Computed values

When the (100) surface of NbW2 in Fmmm (6.4 Å film) is calculated with vdW-DF-cx, the work function is 4.30 eV.
When a (10-10) film of Mo3TaN4 (≈7 Å thick, N → P substitution at the outermost N sites) is calculated with r2SCAN+D3(BJ)+SOC, the work function is 5.06 eV.
We ran PBE on the (001) surface of α-ZrSi in Pnma (10.6 Å film) and found that its work function is 3.87 eV.
We ran LDA on the (010) surface of TiNbMo2 in Imm2 (4.4 Å film) and found that its work function is 4.16 eV.
We ran PBE on the NbHf2N3 (10-10) surface in P-3m1 (8.3-Å-thick slab) and found that its work function is 3.99 eV.
When the CoIrGeSi (001) surface in P21 (4.7-Å-thick slab) is calculated with PBEsol, the work function is 4.83 eV.
We ran PBE on the FeNi (100) surface in P4/nmm (6.2-Å-thick slab) and found that its work function is 4.26 eV.
When the Al4CoLa (001) surface in Pmma (6.9-Å-thick slab) is calculated with PBEsol, the work function is 3.24 eV.
In experiments on C (graphene monolayer, P63/mmc), the work function is 4.65 eV (monolayer, ultraviolet photoemission spectroscopy). When a sheet of graphite (C) in P63/mmc (2 monolayers) is calculated with HSE06 (remark: doubtful), the work function is 4.33 eV.
When the (010) surface of Ti3CoPd2Ge3 in Amm2 (11.5 Å film) is calculated with r2SCAN, the work function is 3.86 eV.
When the FeMo2 (001) surface in Fmmm (12.9-Å-thick slab) is calculated with PW91, the work function is 4.57 eV.
When iodine incorporated on the selenium sublattice in a sheet of GaSe (1 out of 18) is calculated with PBEsol (remark: doubtful), the work function is 3.88 eV.
When the SnCSi6 (11-20) surface in R3m (7.5-Å-thick slab) is calculated with PBEsol+SOC, the work function is 4.51 eV.
We ran LDA on a (110) film of Li2AgPb (about 9 Å thick, with Sb for the outermost Pb) (remark: doubtful) and found that its work function is 4.13 eV.
In the lab, TiTe2 (1T-CdI2 type, P-3m1) shows a work function of 5.5 eV ((001) face, very-low-energy electron diffraction). We ran PBE+D3(BJ) on a sheet of 1T-TiTe2 (4 monolayers) and found that its work function is 4.83 eV.
As measured, NiSi (Pnma) has a work function of 4.82 eV. When the MnP-type NiSi (100) surface (10.2-Å-thick slab) is calculated with PBE, the work function is 4.65 eV.